LiCa2IBr2ClF(001) slab (P-1) by r2SCAN+rVV10 → ionisation energy 7.6 eV
Mg3FeGeO6(110) slab (C2) by r²SCAN → surface energy γ 1.1 J m-2
Cu2SiSe3 (Imm2) by r²SCAN → shear elastic modulus 30 GPa, Young modulus 80 GPa
Zr6Ni16Ge7(110) slab (Fm-3m), spin-paired calculation by r²SCAN → surface energy γ 2.0 J m-2
erbium monosilicate (Er2SiO5) (C2/c) by r²SCAN → mean atomic volume 12 A^3/atom [observed: Er2SiO5 (P21/c): volume = 12.28 Å³/atom (diffraction)]
MgIrGa (Pnma) by GGA-PBEsol → net magnetic moment μ 0.0 μB per atom
Hf4Sn2C3 (P-3m1) by r²SCAN → formation energy per atom -0.8 eV per atom
fcc silver by r²SCAN → bulk modulus 103 GPa [observed: bulk modulus = 100.7 GPa (298 K, isothermal)]
Ca2TaO4 (Pbca) by r²SCAN → mean atomic volume 13 A^3/atom
Lu27In7ZrN35 (R3) by r²SCAN → net magnetic moment μ 0.0 μB per atom
ordered Na0.5Li0.5CuSi2O6 (C2/m) by r2SCAN+U, for its lowest face → surface energy 0.15 J m-2, E_vac − E_VBM for this surface 5.93 eV
Mg9PtSi10P20 (I-4) by r²SCAN → shear elastic modulus 38 GPa, Young modulus 100 GPa